DFT results

compound  symmetry  method  result  experimental value
Heusler NbNi₂Ga  Fm3̄m  GGA-PBEsol  density ρ 9.022 g/cm^3; mean nearest-neighbour distance 2.558 angstrom; unit-cell edge length a 5.907 angstrom; average nearest-neighbor distance at the 8-coordinate Nb site 2.558 angstrom  a = 5.956 Å (experimental value quoted from Waki et al.)
Pt4TeS3  I-42m  GGA-PBEsol  density ρ 10.34 g/cm^3; mean nearest-neighbour distance 2.353 angstrom; unit-cell edge length a 5.063 angstrom; unit-cell edge length c 12.58 angstrom; mean separation ⟨d⟩ between sulfur and its 4 closest neighbors 2.351 angstrom; mean separation ⟨d⟩ between tellurium and its 4 closest neighbors 2.486 angstrom  -